Simulation summary

[DFT-PBEsol] cesium rubidium chloride Cs5RbCl6 (P-3m1): theoretical widest gap near the Fermi level = 4.904 eV, theoretical gap between filled and empty levels = 4.904 eV
[DFT-HSE06] Bi2SeTe2 (R3m), sheet, 2 layers: theoretical band gap = 0.89 eV; vs expt.: bulk Bi2SeTe2 (kawazulite, rhombohedral tetradymite-type, R-3m): band gap 0.3 eV (single crystal, 295 K, infrared reflectance with Kramers-Kronig analysis)